Computed values

MnSnRuO6 (P42nm) by r2SCAN+U -> rigidity modulus 106 GPa, elastic modulus 274 GPa, Poisson ratio 0.29, density 6.38 g cm⁻³, bulk modulus (K) 208 GPa, universal elastic anisotropy (A$_{U}$) 1.7
elpasolite-type GaNaK$_{2}$F$_{6}$ by r²SCAN -> rigidity modulus 31.1 GPa, elastic modulus 78.0 GPa, Poisson ratio 0.25, density 3.42 g cm⁻³, bulk modulus (K) 52.7 GPa, universal elastic anisotropy (A$_{U}$) 0.21; vs measured: bulk modulus 51.3 GPa
tetragonal Zn$_{6}$AuMn (P4/mmm) by r²SCAN -> rigidity modulus 33.4 GPa, elastic modulus 90.8 GPa, Poisson ratio 0.36, density 9.32 g cm⁻³, bulk modulus (K) 106 GPa, universal elastic anisotropy (A$_{U}$) 2.6
tetragonal Al$_{2}$InAg$_{9}$ (P4/mmm) by r²SCAN -> rigidity modulus 24.6 GPa, elastic modulus 68.3 GPa, Poisson ratio 0.39, density 9.17 g cm⁻³, bulk modulus (K) 103 GPa, universal elastic anisotropy (A$_{U}$) 5.4
monoclinic Ga$_{2}$CoGeO$_{6}$ (C2/c) by r2SCAN+U -> rigidity modulus 77.7 GPa, elastic modulus 205 GPa, Poisson ratio 0.32, density 5.78 g cm⁻³, bulk modulus (K) 185 GPa, universal elastic anisotropy (A$_{U}$) 0.62
Y2MnO2Se2 (P-4m2, No. 115) by r²SCAN -> rigidity modulus 38.4 GPa, elastic modulus 98.8 GPa, Poisson ratio 0.29, density 5.27 g cm⁻³, bulk modulus (K) 75.9 GPa, universal elastic anisotropy (A$_{U}$) 0.76
monoclinic FeZnBiLaO$_{6}$ (Pc) by r2SCAN+U -> rigidity modulus 39.5 GPa, elastic modulus 108 GPa, Poisson ratio 0.36, density 6.90 g cm⁻³, bulk modulus (K) 130 GPa, universal elastic anisotropy (A$_{U}$) 0.91
monoclinic Co$_{2}$Zr$_{2}$Ge$_{2}$C (C2/m) by r²SCAN -> rigidity modulus 88.1 GPa, elastic modulus 225 GPa, Poisson ratio 0.28, density 7.60 g cm⁻³, bulk modulus (K) 166 GPa, universal elastic anisotropy (A$_{U}$) 0.51
hexagonal AlV$_{4}$C$_{2}$Sb (P$\bar{6}$m2) by r²SCAN -> rigidity modulus 77.9 GPa, elastic modulus 202 GPa, Poisson ratio 0.29, density 6.13 g cm⁻³, bulk modulus (K) 163 GPa, universal elastic anisotropy (A$_{U}$) 0.11
cubic IrNi$_{4}$Sc (F$\bar{4}$3m) by r²SCAN -> rigidity modulus 98.4 GPa, elastic modulus 254 GPa, Poisson ratio 0.29, density 10.5 g cm⁻³, bulk modulus (K) 204 GPa, universal elastic anisotropy (A$_{U}$) 0.02
monoclinic zinc tungstate (C2/c) by r2SCAN+rVV10 -> rigidity modulus 41.8 GPa, elastic modulus 104 GPa, Poisson ratio 0.24, density 7.36 g cm⁻³, bulk modulus (K) 42.5 GPa, universal elastic anisotropy (A$_{U}$) 3.1; vs measured: ZnWO4 (sanmartinite (wolframite type), P2/c): density 7.872 g/cm³ (298 K, X-ray density, X-ray diffraction); ZnWO4 (wolframite, P2/c): bulk modulus 145 GPa (powder, high-pressure x-ray diffraction)
tetragonal Ga$_{2}$Pd$_{9}$Sc (P4/mmm) by r²SCAN -> rigidity modulus 49.9 GPa, elastic modulus 136 GPa, Poisson ratio 0.37, density 10.5 g cm⁻³, bulk modulus (K) 170 GPa, universal elastic anisotropy (A$_{U}$) 1.7
orthorhombic Ru$_{5}$MoV$_{2}$ (Fmm2) by r²SCAN -> rigidity modulus 85.8 GPa, elastic modulus 233 GPa, Poisson ratio 0.36, density 10.6 g cm⁻³, bulk modulus (K) 277 GPa, universal elastic anisotropy (A$_{U}$) 1.6
Ba3Ta2O7 (I4/mmm) by r²SCAN -> rigidity modulus 70.8 GPa, elastic modulus 183 GPa, Poisson ratio 0.29, density 8.15 g cm⁻³, bulk modulus (K) 147 GPa, universal elastic anisotropy (A$_{U}$) 0.53
monoclinic RuAgSbO$_{6}$ (C2/c) by r²SCAN -> rigidity modulus 41.0 GPa, elastic modulus 108 GPa, Poisson ratio 0.32, density 6.32 g cm⁻³, bulk modulus (K) 81.8 GPa, universal elastic anisotropy (A$_{U}$) 2.0
monoclinic Co$_{2}$La$_{3}$Si$_{4}$ (C2/m) by r²SCAN -> rigidity modulus 56.0 GPa, elastic modulus 137 GPa, Poisson ratio 0.22, density 5.92 g cm⁻³, bulk modulus (K) 82.0 GPa, universal elastic anisotropy (A$_{U}$) 0.35